Simulation summary

Q: What does r²SCAN+rVV10 give for Bi4SeTe5 (C2/m)?
A: The ΔHf is -0.21 eV/atom.

Q: What does r2SCAN give for CuS7SnY3 (P6_3)?
A: The ΔHf is -1.66 eV/atom.

Task: estimate the r2SCAN result for Ce2Mo2C3 (C2/m).
Answer: ΔHf -0.36 eV/atom

Q: What does r²SCAN+rVV10 give for F7PbSb (P-1)?
A: The ΔHf is -2.61 eV/atom.

Task: estimate the r2SCAN result for F6Sn2Sr (C2/c).
Answer: ΔHf -3.01 eV/atom

Q: What does r2SCAN give for CaO4Y (Cm)?
A: The ΔHf is -2.59 eV/atom.

Task: estimate the r2SCAN result for Bi3O7Ta (P-1).
Answer: ΔHf -1.92 eV/atom

Q: What does r²SCAN+rVV10 give for CrPSe4 (C2/m)?
A: The ΔHf is -0.42 eV/atom.

Q: What does r²SCAN+rVV10 give for AlAs2NaRb2 (Ibam)?
A: The ΔHf is -0.72 eV/atom.

Task: estimate the r²SCAN+U result for Ba2SrCr2O8 (P1).
Answer: ΔHf -2.67 eV/atom

Task: estimate the r2SCAN result for CHf2Sn MAX phase.
Answer: ΔHf -0.83 eV/atom

Q: What does r²SCAN+rVV10 give for CsI8K3Rb4 (R-3m)?
A: The ΔHf is -1.70 eV/atom.

Task: estimate the r2SCAN result for CdCu2S2Se2Si (C2).
Answer: ΔHf -0.55 eV/atom

Q: What does r2SCAN give for CaTi2O5 (Pmmn)?
A: The ΔHf is -3.38 eV/atom.

Q: What does r2SCAN give for Cu2S5Sr2U (C2/m)?
A: The ΔHf is -1.66 eV/atom.

Task: estimate the r2SCAN result for F6KPuSr (P-31c).
Answer: ΔHf -3.79 eV/atom

Task: estimate the r2SCAN result for cubic perovskite CsYbF3 (Pm-3m).
Answer: ΔHf -3.59 eV/atom

Task: estimate the r2SCAN result for PdP2O6 (Pmna).
Answer: ΔHf -1.87 eV/atom

Task: estimate the r2SCAN result for AlCNSi (P3m1).
Answer: ΔHf -0.93 eV/atom

Q: What does r²SCAN+rVV10 give for P2RbS7V (C2)?
A: The ΔHf is -0.77 eV/atom.

Task: estimate the r2SCAN result for KInP2S7 (C2).
Answer: ΔHf -0.64 eV/atom

Task: estimate the r²SCAN+rVV10 result for Br2F10Ge (P2_1/c).
Answer: ΔHf -1.61 eV/atom

Q: What does r2SCAN give for K3YV2O8 (P-3m1)?
A: The ΔHf is -2.80 eV/atom.

Task: estimate the r²SCAN+rVV10 result for HgCd2Te2Se (Cmc21).
Answer: ΔHf -0.43 eV/atom

Task: estimate the r2SCAN result for MnTe2 (Pnnm).
Answer: ΔHf -0.38 eV/atom
Experimentally, MnTe2 (Pa-3) has a formation enthalpy of -125 kJ/mol (at 298 K, from electromotive forces at 300–450 K).

Task: estimate the r2SCAN result for MgO12Ru2Sr6 (C2/m).
Answer: ΔHf -2.55 eV/atom

Task: estimate the r2SCAN result for CaO4Tl2 (Cmcm).
Answer: ΔHf -1.49 eV/atom

Q: What does r2SCAN give for Ga3Ge2NbO14Sr3 (P321)?
A: The ΔHf is -2.56 eV/atom.

Q: What does r2SCAN give for gamma-CuTi (P4/nmm)?
A: The ΔHf is -0.14 eV/atom.
As measured, it has a formation enthalpy of -22.25 kJ/mol (calorimetry).

Q: What does r2SCAN give for O5Ta2 (Cm)?
A: The ΔHf is -3.03 eV/atom.
In experiments on O5Ta2 (phase not stated), the formation enthalpy is -488.8 kcal/mol (298 K, combustion calorimetry).

Task: estimate the r2SCAN result for BaF6Pd (R-3m).
Answer: ΔHf -2.61 eV/atom

Task: estimate the r2SCAN result for Lu2Mo3O12 (C2/c).
Answer: ΔHf -2.70 eV/atom